DFT (r2SCAN) predicts that AgScSe2 (P2/m) has a calculated Eg^dir of 1.510 eV. vdW-DF3-opt2 predicts that InScN2 (Pmmn) (at 6 GPa) has a calculated Eg^dir of 1.968 eV. HSE06+D3 predicts that Al2Ca2Se5 (P-3m1) (+0.5% biaxial strain in the (0001) plane) has a calculated Eg^dir of 1.665 eV, an energy difference ΔE with respect to the unstrained lattice of 0.385 meV/atom and a ⟨σ∥⟩ (tension positive) of 0.486 GPa. r²SCAN+rVV10 predicts that AuAg2RbS2 (C2/m) (+1.6% biaxial strain in the (010) plane, other dimensions held) has a calculated Eg^dir of 2.357 eV. HISS predicts that Be4Te3Se (Amm2) (+2% biaxial strain in the (010) plane) has a calculated Eg^dir of 2.716 eV, an energy difference ΔE with respect to the unstrained lattice of 6.055 meV/atom and a ⟨σ∥⟩ (tension positive) of 2.170 GPa. evGW0@r²SCAN gives NaAlS2 (P-3m1) a calculated Eg^dir of 5.137 eV. PBE0+SOC predicts that ZnPbF6 (R-3) (+2% uniaxial strain along [1-100]) has a calculated Eg^dir of 4.925 eV, an energy difference ΔE with respect to the unstrained lattice of 0.485 meV/atom and a uniaxial stress (tension positive) of 0.520 GPa. B1WC gives Ca2CdTeO6 (R3) a calculated Eg^dir of 3.747 eV. Experiment gives Ca2CdTeO6 (P21/c) a band gap of 3.9 eV (powder, diffuse reflectance). DFT (r2SCAN) predicts that HgCsF (P4/nmm) has a calculated Eg^dir of 2.248 eV. AK13 gives SnSi7 (Pmm2) a calculated Eg^dir of 1.253 eV. RS-DDH gives Lu2C3N6 (R-3c) (+0.8% uniaxial strain along [1-100]) a calculated Eg^dir of 6.423 eV. hybrid DFT (HSE06) predicts that Ca6TiS8 (Fm-3m) has a calculated Eg^dir of 2.569 eV. B3LYP gives cadmium sulfide (P3221) (on the lattice of HgS) a calculated Eg^dir of 1.748 eV. Measurements on unstrained CdS (P63mc) find a band gap of 2.42 eV. DFT (PBEsol) predicts that BiK2OF5 (I4mm) has a calculated Eg^dir of 1.939 eV. HSEsol predicts that Mg2BaO3 (Immm) (-2.25% biaxial strain in the (010) plane) has a calculated Eg^dir of 4.950 eV. HISS gives Ga2SiO5 (Cmcm) a calculated Eg^dir of 6.889 eV.